With r²SCAN+rVV10, we obtain for the (110) surface of orthorhombic IrOsSbTeSeS (space group Pca21) a γ_surf of 1.53 J m⁻².

With DFT-r2SCAN, we obtain for trigonal AlSF (space group P3m1) a volume of 19.5 Å3/atom.

With r²SCAN+rVV10, we obtain for orthorhombic BeHfTe (space group Cmcm) a K_0 of 53 GPa.

With DFT-HSE06, we obtain for tetragonal Zn4TcN5 (space group I-4) a magnetic moment per atom of 0.00 μB/atom.

With r²SCAN+rVV10, we obtain for monoclinic Zn4In3Ga3As6Te4 (space group Pc) an E_b (hydrogenic donor) of 4.9 meV, a donor Bohr radius of 113.2 Å and a static relative permittivity ε_r screening a point charge of 12.9.

Calculations on SrIr2P2 (space group Pnma) with r²SCAN+rVV10 yield a mass density of 10.56 g/cm^3, an E_hull (compound itself excluded from the hull) of 228 meV/atom, an E_coh per atom of 5.64 eV/atom and a N(E_F) of 0.09 per eV per atom.

Calculations on tetragonal TiCoGa4Ge (space group P4/mmm) with DFT-r2SCAN yield a mass density of 7.16 g/cm^3, an E_coh per atom of 3.74 eV/atom and a N(E_F) of 0.433 per eV per atom.

With r²SCAN+rVV10, we obtain for the (10-11) surface of rhombohedral LiAuSc6I12 (space group R-3) a γ_surf of 0.25 J m⁻².

Calculations on cubic BaMg3CdTe5 (space group P213) with r²SCAN+rVV10 yield a mass density of 4.57 g/cm^3, an E_hull (compound itself excluded from the hull) of 54 meV/atom and an E_coh per atom of 3.24 eV/atom.

With DFT-r2SCAN, we obtain for orthorhombic KTa4BTe4 (space group Ima2) a mass density of 7.88 g/cm^3, an E_hull (compound itself excluded from the hull) of -42 meV/atom, an E_coh per atom of 5.48 eV/atom and a N(E_F) of 0.41 per eV per atom.

With DFT-r2SCAN, we obtain for monoclinic Sc2Ti3O9 (space group C2/c) a calculated band-gap energy of 3.09 eV.

Calculations on 1T-HfSe2 (space group P-3m1) with DFT-HSE06 yield a calculated band-gap energy of 1.16 eV. Experiment gives it a band gap of 1.0 eV (295 K, scanning tunnelling spectroscopy).

Calculations on monoclinic Cu2SiS3 (space group Cc) with DFT-r2SCAN yield an electronic part of the relative permittivity at the r²SCAN level of 7.91.

With r²SCAN+rVV10, we obtain for rhombohedral ZrNF (space group R-3m) an enthalpy of formation of -2.86 eV/atom.

With DFT-r2SCAN, we obtain for orthorhombic Sr3Be2ZnSi3 (space group Cmcm) an enthalpy of formation of -0.39 eV/atom.

With DD-r²SCANH, we obtain for Al3BN4 (space group I-42m) a calculated band-gap energy of 5.19 eV.

With r²SCAN, against HSE06's band edges, we obtain for substitutional germanium on the arsenic site in orthorhombic GaAl2As2P (space group Cmc21) an acceptor transition level relative to the valence band maximum of 0.52 eV, a deepest defect level measured from the nearest band edge of 0.52 eV, an acceptor PL peak energy of 1.45 eV and a classical capture barrier height in the configuration coordinate diagram of 2.28 eV.

Calculations on monoclinic TiV2MoO10 (space group P21) with r²SCAN+U yield a volume of 15.2 Å3/atom.

Calculations on tetragonal MnCoPtAl (space group P4/nmm) (elements: metals) with DFT-r2SCAN yield a lowest energy change on exchanging the positions of two dissimilar atoms of 0.06 eV.

Calculations on the (111) surface of monoclinic Sr2GdOsO6 (space group C2/m) with DFT-r2SCAN (remark: with the H2O split) yield an energy of adsorption of H2O at a metal or metalloid ion site of -2.11 eV and a cation-site adsorption energy of CO relative to that of H2O of 0.55 eV.

With DFT-r2SCAN, we obtain for the (110) surface of cubic Ta2ReCo (space group Fm-3m) a γ_surf of 2.90 J m⁻².

With DFT-r2SCAN, we obtain for the (110) surface of tetragonal CoNi2Al3Si4 (space group I4/mmm) (nonmagnetic calculation) an electron work function of 4.32 eV.

With r²SCAN+rVV10, we obtain for Rh5CuZnIn5 (space group Pmn21) (no spin) a mass density of 10.66 g/cm^3, an E_coh per atom of 4.41 eV/atom and a N(E_F) of 0.386 per eV per atom.

With DFT-r2SCAN, we obtain for hexagonal Lu3Ti2Pt3 (space group P63/mcm) an enthalpy of formation of -1.03 eV/atom.

Calculations on LuAlTeS2 (space group R-3m) with HSE06+D3 yield a volume of 25.6 Å3/atom.

With r²SCAN+rVV10, we obtain for hexagonal MoPo2 (space group P63/mmc) a shear modulus μ of 26 GPa and a modulus of elasticity in tension of 63 GPa.

Calculations on the (10-11) surface of trigonal RhSn4 (space group P3121) with DFT-r2SCAN yield an electron work function of 4.25 eV.

With DFT-HSE06, we obtain for cubic PrRhTe (space group F-43m) (remark: 4f levels left out) a calculated lowest direct bandgap of 1.40 eV and a calculated band gap with SOC of 1.16 eV.

With r²SCAN+rVV10, we obtain for cubic Zr4Ni4Ge3Si (space group P-43m) an enthalpy of formation of -0.87 eV/atom.

With DFT-r2SCAN, we obtain for orthorhombic CsTlLa2Th2Ti2O12 (space group Pmma) a K_0 of 61 GPa.

Calculations on hexagonal CsZr4N5 (space group P63/mmc) with r²SCAN+rVV10 yield a volume of 14.1 Å3/atom.

With DFT-HSE06, we obtain for orthorhombic TlBiO3 (space group Pca21) a calculated band-gap energy of 1.81 eV.